Computed values

B2 nickel monoaluminide(1 1 0) surface (space group Pm-3m), 12.1 Å slab by PBE → WF 4.58 eV [expt.: work function = 4.8 eV (single crystal, (110) face)]
Ti, (10-10) film, about 13 Å thick, with Al for the outermost Ti by WC → WF 4.42 eV
intermetallic ZrCrRu2(1 1 0) surface (space group P4/mmm), 8.9 Å slab by RPBE → WF 3.62 eV
Cu (space group Fm-3m), (110) surface, 8.8 Å film by LDA → WF 4.38 eV [expt.: work function = 4.48 eV (fcc, single crystal, (110) face, photoemission)]
Y2Sc2Si3 (space group P-6m2), (11-20) surface, 11.8 Å film by PBEsol → WF 3.78 eV
BiSbSe3, neutral Bi vacancy in a sheet, 20-atom cell by LDA (remark: doubtful) → WF 6.11 eV
rock-salt nickel(II) oxide(0 0 1) surface, 12.6 Å slab by PBE (remark: not the ground state; doubtful: the run may have ended in a false, metastable or unconverged electronic or spin state) → WF 4.37 eV [expt.: NiO (Fm-3m): work function = 6.3 eV (photoemission spectroscopy)]
PtHgSn (space group F-43m), (110) surface, 6.8 Å film by PBEsol → WF 4.61 eV
platinum palladium silicide PtPdSi2 (space group Pmc21), (0 1 0) surface plane, 12.2 Å slab by LDA → WF 5.08 eV
TiMoN2 (space group P-6m2), (11-20) surface, 8.6 Å film by PBEsol → WF 4.07 eV
cobalt nickel silicide Co2NiSi6 (space group Immm), (1 0 0) surface plane, 5.7 Å slab by PBEsol → WF 4.95 eV
tantalum molybdenum nitride TaMoN2 (space group P63/mmc), (11-20) surface plane, 5.8 Å slab by rev-vdW-DF2 → WF 4.14 eV
tin copper oxide SnCuO2 (space group P4mm), two-dimensional (2D) nanosheet, 2-layer by PBEsol (remark: doubtful) → WF 5.06 eV
ordered Mg0.6Zn0.4O(1 0 0) surface (space group C2/m), 4.3 Å slab by PBE+U → WF 5.06 eV
intermetallic Co2CuAl, (001) surface slab, roughly 8 angstroms thick, using the ordered phase's crystallographic axes by WC → WF 4.80 eV
ruthenium nickel silicide RuNiSi2 (space group Pmn21), (0 1 0) surface plane, 10.9 Å slab by LDA → WF 4.75 eV
TaNbWSe4S2, neutral Se vacancy (site 2 of 4) in a sheet, 27-atom cell by PBE → WF 5.22 eV
ω-zirconium(0001) surface (space group P6/mmm), 11.5 Å slab by r2SCAN → WF 3.29 eV [expt.: Zr (P63/mmc): work function = 4.2 eV]
bcc gold(1 1 1) surface, 16.2 Å slab by PBE+D3(BJ) → WF 5.01 eV [expt.: Au (fcc, Fm-3m): work function = 5.31 eV ((111) face)]
Ti2ZrCN2(1 1 0) surface (space group I4mm), 6.5 Å slab by r2SCAN → WF 2.87 eV
BiInAsSb(11-20) surface (space group R3m), 8.2 Å slab by PBE → WF 4.14 eV
tungsten mononitride(10-10) surface (space group P63mc), 10.0 Å slab by AM05 (remark: doubtful: the cells may differ in a second way, such as a distortion that only some of them made, so their differences needn't come from the stated change) → WF 4.86 eV [expt.: WN (phase not stated): work function = 5 eV (capacitor top electrode material)]
ThTl3 (space group Pm-3m), (111) surface, 5.5 Å film by r2SCAN+SOC → WF 3.63 eV
TiVGeSi3(1 0 0) surface (space group C2), 6.2 Å slab by PBE → WF 4.11 eV